Calculated properties

crystal	space group	case	functional	remark	calculated smallest direct gap [eV]	experimental value
IrInO4(001) surface	P21/c	7.8-Å-thick slab	TASK	doubtful: the gap is so narrow that the bands may be crossed or inverted	0.120	-
CaTiF6(100) surface	C2/m	8.2-Å-thick slab	HSEsol	-	7.041	-
RbKSb2S4	C2	-	DFT-HSE06	-	2.514	-
NaSrBi(10-10) surface	P-62m	14.4-Å-thick slab	DFT-HSE06	-	0.667	-
KAuBr3(100) surface	C2/m	5.4-Å-thick slab	HISS	-	1.497	-
Mg2Zn3Se2Te3	R3m	-	EV93	-	1.251	-
Zn3S2Se	P31m	-	DFT-HSE06	-	2.880	-
LiTlZnSe2(010) surface	C2/m	8.3-Å-thick slab	HSE12+SOC	-	2.804	-
Zr2TaSiC4(11-20) surface	P3m1	6.8-Å-thick slab	DFT-r2SCAN	-	0.228	-
epsilon-InSe	-	-	HSE06@PBE	-	1.023	band gap = 1.31 eV (4 K, near-band-edge photoluminescence peak)
SnGe2(001) surface	I41/amd	H-terminated 13.5 Å slab	HISS	-	1.101	-
NaBa2O6I	Fm-3m	-	vdW-DF3-opt1	-	2.781	-
anti-CdCl2-type Cs2O	R-3m	(11-20) surface, 12.4 Å film	PBE0@PBE	-	2.841	bulk Cs2O (R-3m): smallest direct gap = 2.2 eV (powder, 4.2 K, optical absorption)
CsK2Cl3(010) surface	Immm	9.8-Å-thick slab	DFT-HSE06	-	5.963	-
Ga3AlN4(010) surface	Cm	7.9-Å-thick slab	DFT-r2SCAN	-	2.324	Ga3AlN4 (alloy, P63mc): band gap = 3.95 eV (film, 106 nm, 300 K, spectroscopic ellipsometry)
MgZn2Te3	I-4m2	-	HISS	-	2.759	-
Sr2YSbO6(11-20) surface	R-3	8.8-Å-thick slab	DFT-PBEsol	-	2.333	-
Ga3B2P3Sb2(11-20) surface	R3m	7.5-Å-thick slab	DFT-HSE06	-	1.519	-
CsAgBr2	-	(100) film, about 10 Å thick, with Li for the outermost Ag	DFT-HSE06	-	4.429	-
HfP2O6F2	P-3m1	ultrathin sheet, 3-layer	HSE06+D3	-	6.768	-
ScGaO3(001) surface	C2/c	10.6-Å-thick slab	DFT-r2SCAN	-	3.817	-
Sn2HfF8	C2/m	-	WC	-	4.041	-
Ba2InO3Cl	P4/nmm	(100) surface, 4.2 Å film	HISS	-	3.913	-
Ga2AlN3(110) surface	C2221	8.5-Å-thick slab	DFT-r2SCAN	-	0.242	Ga2AlN3 (alloy, P63mc): band gap = 4.09 eV (film, photoluminescence peak)